Simulation summary

crystal  space group  method  remark  low-frequency dielectric constant  experiment
KMn(CO3)F  P-6c2  r2SCAN+U and HSE06  -  7  -
Gd3AlO6  Cmc2_1  r2SCAN and HSE06  -  14  -
TlSmP2Se6  P2_1  r2SCAN and r2SCAN+rVV10  -  12  -
Y3BO6  Cmc2_1  r²SCAN  -  14  -
SrRuTeO6  P312  r2SCAN and HSE06  -  10  -
Ag2MnF6  P4_2/mnm  r2SCAN+U and HSE06  has imaginary modes  6  -
Bi2Cu2O2TeSe  P4mm  r²SCAN  -  119  -
ZnNiPtO4  Imma  r2SCAN+U and HSE06  -  9  -
BaAlH5  Pna21  r²SCAN  -  15  -
NiCoCr4S8  F-43m  r2SCAN+U and HSE06  -  11  -
Cu3(OH)2F4  P21/c  r2SCAN and HSE06  -  6  -
fergusonite TbNbO4  -  r²SCAN  -  20  -
InAsO3  R3m  r²SCAN  -  7  -
CaIrF6  R-3  r2SCAN and HSE06  -  5  -
NaMg2(SeO3)2(OH)  Pnma  r²SCAN  -  6  -
KMnPO4  P-1  r2SCAN+U and HSE06  -  7  -
RhAsP  P2_1/c  r²SCAN  -  28  -
KHoW2O8  C2/c  r²SCAN  -  13  -
Mg2VO3  P-3m1  PBEsol+U  -  10  -
Mg2MnWO6  R3  r2SCAN+U and HSE06  -  16  -
La2O2(SO4)  C2/c  r²SCAN  -  15  -
CuGaO2  Pna2_1  r²SCAN  -  12  -
monoclinic BaBiO3  C2/m  r²SCAN  -  35  static permittivity 30.4
FeAs2  Pnnm  r²SCAN  -  35  -
Ca2ThSi8O20  I422  r²SCAN  -  7  -
MgV2O4  Cm  r2SCAN+U and HSE06  -  12  -
AgCuGa2O4  P-6m2  r²SCAN  -  10  -
BaCdO2  Pnma  r²SCAN  -  17  -
CuAu-ordered CuAlS2  -  r²SCAN  -  8  CuAlS2 (I-42d): static permittivity 7
half-Heusler LiZnSb  -  r²SCAN  -  18  -
CuPtRhS4  Imma  r²SCAN  -  15  -
orthorhombic Dy2TiO5  -  r²SCAN  -  15  Dy2TiO5 (phase not stated): static permittivity 19.3 (film, reactively sputtered gate dielectric)